At the PBEsol level, ordered In0.5Ga0.5N (Pmc21) shows a volume of 13 Å³/atom.
At the SevenNet-0 (machine-learned potential) level, Cu4AlGa3Te8 (C2) shows a volume of 28 Å³/atom.
According to PBEsol, TaCrGe (P-62m) has a volume of 14 Å³/atom.
At the PBEsol level, TaPd2Cu (I4/mmm) shows a volume of 14 Å³/atom.
According to PBEsol, In3Ga2P5 (Cm) has a volume of 23 Å³/atom.
According to PET-OMat-S (machine-learned potential), Mg2Zn2S3Se (P4/mmm) has a volume of 18 Å³/atom.
According to PBEsol, Sc4S (R-3m) has a volume of 22 Å³/atom.
According to MS0, CuAlSeTe (Cc) has a volume of 24 Å³/atom.
At the EAM (force field) level, TaMo5Pt10 (Immm) shows a volume of 16 Å³/atom.
According to PBEsol, Mg2Rh3In (P4/mmm) has a volume of 15 Å³/atom.
According to PBEsol, BaMo3Se3 (P63/m) has a volume of 22 Å³/atom.
According to PET-OMAD-S (machine-learned potential), SrMgSn (Pnma) has a volume of 29 Å³/atom. Measurements on it find a volume of 29.35 Å³/atom (diffraction).
At the PBEsol level, U2N2ICl (P4mm) shows a volume of 20 Å³/atom.
At the PBEsol level, Hf2Zr2FeNiAs2 (Pm) shows a volume of 17 Å³/atom.
According to PET-OMat-S (machine-learned potential), Ca2Pd2AsP (Cm) has a volume of 21 Å³/atom.
At the r2SCAN level, LiSi2As3 (Imm2) shows a volume of 22 Å³/atom.